DFT results

Ga₃Al₂B₃P₈ (P222, #16), neutral phosphorus vacancy defect (next to 1 B), supercell size: 32 atoms; DD-RSH-CAM; calculated widest DOS gap near the Fermi level E_F 0.679 eV; calculated HOMO-LUMO gap 0.000 eV
In₂GaP₂Sb(100) slab (I-4m2, #119), 4.2 Å slab; r2SCAN+rVV10; ionization energy 4.69 eV
europium(II) hydride (EuH₂) (Pnma, #62), (010) surface, 5.4 Å slab; PBEsol; surface formation energy 0.85 J/m2
Mg₃Cd₃STe₅ (P3m1, #156); HSE06; calculated widest DOS gap near the Fermi level E_F 1.444 eV; calculated HOMO-LUMO gap 1.444 eV
Zn₃WN₄ (I-42m, #121), arsenic dopant on a nitrogen site, 1 in every 16 substituted; HSE06; calculated widest DOS gap near the Fermi level E_F 1.999 eV; calculated HOMO-LUMO gap 1.999 eV; vs experiment: undoped Zn3WN4 (Pmn21): band gap = 4.0 eV (powder, diffuse reflectance)
Sc₂BiSbTe₆ (Pm, #6), atomically thin sheet, 1 layer thick; r2SCAN+D3(BJ) (remark: doubtful); ionization energy 6.04 eV
InAl₂P₂Sb (Cm, #8), nitrogen dopant on a phosphorus site (next to 3 Al and 1 In), 1 in every 12 substituted; LDA; calculated widest DOS gap near the Fermi level E_F 0.311 eV; calculated HOMO-LUMO gap 0.311 eV
Ca2AgAuAs2 (P-6m2), (11-20) surface, 6.6 Å film; HSE06; E_vac − E_CBM 4.03 eV
Ni₅Ge(010) slab (Cmmm, #65), 15.5 Å slab; HSE06 (remark: doubtful: the cells may be in different spin or electronic states, so their differences needn't come from the stated change); WF 4.64 eV
LaPdSn₂(001) slab (Cmcm, #63), 4.6 Å slab; r2SCAN; surface formation energy 0.90 J/m2
Fe₂CoNi₄ (R3m, #160), aluminum dopant on a nickel site (site 3 of 4), dopant: Al, 25%; PBEsol; near-Fermi-level density of states (DOS, window half-width ≈ 0.4 eV) 1.080 states/eV per atom; spin polarization ratio near the Fermi energy -43.97 %; net magnetic moment of the simulation cell (spin only) 7.896 Bohr magnetons; maximum local spin moment 2.539 Bohr magnetons
MnB4 (Pnnm), (010) surface, 10.7 Å film; r2SCAN (remark: doubtful); surface formation energy 4.02 J/m2
SrCrF₄ (I4/mcm, #140), oxygen dopant on a fluorine site, 1 in every 16 substituted; HSE06; unit cell dimension a 5.666 Å; c-axis lattice parameter 10.89 Å; average distance from the dopant site to its nearest neighbor 1.851 Å; atomic volume change ΔΩ/Ω_0 -2.040 %
Ca₄AuSnN₂ (Amm2, #38); HSE06; near-Fermi-level density of states (DOS, window half-width ≈ 0.2 eV) 0.177 states/eV per atom
Fe3C (Pnma); MVS; magnetic moment 1.67 μB per atom; vs experiment: saturation moment per atom = 1.2 μB (cementite, 291 K, average per Fe atom at 18 C)
LiTlZnSe₂ (P3m1, #156), indium dopant on a thallium site, dopant: In, 25%; LDA; calculated widest DOS gap near the Fermi level E_F 0.512 eV; calculated HOMO-LUMO gap 0.512 eV
Pd₃In (Pm-3m, #221), molybdenum dopant on an indium site, 1 in every 8 substituted; MACE-MPA-0 (machine-learned potential); ΔE_sub 0.94 eV
Ti2In5 (P4/mbm); r2SCAN; average volume per atom 21.5 Å3/atom
CaRh₂GaSi(100) slab (I4mm, #107), 6.2 Å slab; HSE06; calculated bandgap 0.00 eV
In₄SeS₇ (Cm, #8); rVV10; average Se nearest-neighbor distance 2.250 Å; average S nearest-neighbor distance 2.387 Å
tetragonal copper cadmium germanium selenide; PBEsol; formation energy -0.32 eV atom⁻¹
Ca₄AuZn (P4/mmm, #123); r2SCAN+D3(BJ)-ATM; near-Fermi-level density of states (DOS, window half-width ≈ 0.2 eV) 0.749 states/eV per atom
Cu₃Zn (I4/mmm, #139), gold dopant on a copper site (site 2 of 2), 1 in every 24 substituted; r2SCAN+rVV10; near-Fermi-level density of states (DOS, window half-width ≈ 0.4 eV) 0.262 states/eV per atom
Pd2Ge3 (Pnma), (001) surface, 9.5 Å film; PET-OMAD-S (machine-learned potential); surface formation energy 1.16 J/m2
Ag₆InAl(11-20) slab (R-3, #148), 11.5 Å slab; SOGGA (remark: doubtful: it includes the strain energy of another functional's geometry); surface formation energy 1.01 J/m2
strontium zinc oxide (SrZnO₂) (P3₁21, #152); LDA; formation energy -2.50 eV atom⁻¹
Li4ZnN2 (R-3m), (11-20) surface, 3.6 Å film; HSEsol; E_vac − E_CBM 1.89 eV
TaPd₅Zn₄(110) slab (P4/mmm, #123), 8.0 Å slab; vdW-DF2; WF 4.82 eV
ScAu₅(010) slab (C2/m, #12), 4.1 Å slab; r2SCAN; WF 4.68 eV
NbAu2 (P6/mmm), Sc substituting for Nb, 1 in 9; r2SCAN; near-Fermi-level density of states (DOS, window half-width ≈ 0.4 eV) 0.324 states/eV per atom
ScRh₃C (Pm-3m, #221), neutral boron interstitial, supercell size: 35 atoms; optB88-vdW; calculated HOMO-LUMO gap 0.000 eV
Y₃PdCu₂(110) slab (P4/mmm, #123), 9.7 Å slab; SCAN+rVV10 (remark: doubtful: it includes the strain energy of another functional's geometry); surface formation energy 1.28 J/m2